Calculated properties

CdZn3SeS3 [Cm]; r2SCAN meta-GGA; V/N 21.7 Å^3/atom
NiCu16ZnGe6 [Pm], (20-1) surface, no spin; r2SCAN meta-GGA (remark: perhaps lowered by a distortion); surface energy per unit area 1.14 J m-2
LiGdSi2N4 [I-4]; an estimate of Ce³⁺'s light (r2SCAN+U ΔSCF and a learned potential's force constants); predicted Stokes shift ΔS of the Ce³⁺ activator 0.14 eV; estimated FWHM of each of the two Ce³⁺ emission bands at room temperature 159 meV
NaAlSi [P6_3/mmc]; r2SCAN meta-GGA; V/N 23.4 Å^3/atom [experimental value: NaAlSi (P4/nmm): volume 21.03 Å³/atom (diffraction)]
Fe2AlB4 [Immm]; r2SCAN meta-GGA; largest local moment 2.10 μ_B; net magnetization 0.00 T; absolute value of the spin polarization at EF 0.00 %; ferromagnetic stabilization energy relative to the lowest competing magnetic order -7 meV per magnetic atom
Ba3Ge8Si4O27 [C2], Cr on the Ge site; derived from HSE06, and from the study of a defect (r2SCAN, against HSE06's band edges); depth of the Cr acceptor level from the nearest band edge 1.81 eV
K2Nb5O8 [P4/mmm]; r2SCAN meta-GGA; shear modulus 87 GPa; tensile modulus 210 GPa
Nd2Zn2I [P6_3/mmc]; r2SCAN+rVV10; Wulff-averaged surface energy 0.82 J m-2; dominant facet family's share of the equilibrium crystal shape (ECS) area 34 %; particle flatness (Wulff model) 1.89; particle elongation (Gibbs–Wulff construction) 1; Wadell sphericity of the Wulff polyhedron 0.90; nanoparticle formation energy (size 5 nm) -0.559 eV atom⁻¹
K12Hg2AsTe5 [R-3m]; DD-r2SCANH with spin-orbit coupling; DD-r²SCANH direct–fundamental gap difference Eg,dir − Eg 0.03 eV
SrScHf2N4 [C2/m]; r2SCAN meta-GGA; formation enthalpy -1.78 eV atom⁻¹
CeCo2P2 [P4/nmm], (100) surface; RPBE; Ead of H using RPBE -0.58 eV
Ag2BeSiSe2S2 [Pc], carriers: holes; HSE06 with spin-orbit coupling where it matters, at 300 K; m*_DOS,h (HSE06) 0.86 m_e
BiAlO3 [I4/m]; r2SCAN+rVV10; formation enthalpy -2.35 eV atom⁻¹
Bi3IrO6 [Ia-3]; HSE06 hybrid DFT; V/N 15.8 Å^3/atom
claudetite II (As2O3); r2SCAN, of the electrons alone, at long wavelengths; index of refraction 1.890; optical anisotropy Δn 0.124 [experimental value: refractive index 1.92 (claudetite, at 589 nm, anisotropic crystal), size of the birefringence 0.14 (claudetite, greatest minus least index)]
Zr5TaC6 [C2/m], slab: large; RPBE; Ead of H using RPBE -0.25 eV
USi3 [Pm-3m]; DFT (PBEsol); density ρ 8.46 g/cm^3; decomposition energy (negative if stable) -195 meV per atom; electronic DOS g(EF) 0.77 per eV per atom [experimental value: density 8.15 g/cm³ (cubic, theoretical density)]
B4As3P [I-42m]; r2SCAN meta-GGA; V/N 13.2 Å^3/atom
Sr2IrBe [R3m]; r2SCAN meta-GGA; density ρ 5.37 g/cm^3; decomposition energy (negative if stable) 45 meV per atom; cohesive energy 3.94 eV atom⁻¹; electronic DOS g(EF) 0.67 per eV per atom
IrSiTe [P2_1/c]; r2SCAN+rVV10; V/N 19.3 Å^3/atom
Zr57O23 [P321]; r2SCAN meta-GGA; bulk modulus 151 GPa
TlScTeO6 [P321]; r2SCAN meta-GGA; calculated electronic band gap 2.00 eV
Ra4TiO6 [R-3c]; r2SCAN meta-GGA; V/N 19.0 Å^3/atom
2H-BaNiO3 [P63/mmc]; r2SCAN+U; shear modulus 30 GPa; tensile modulus 81 GPa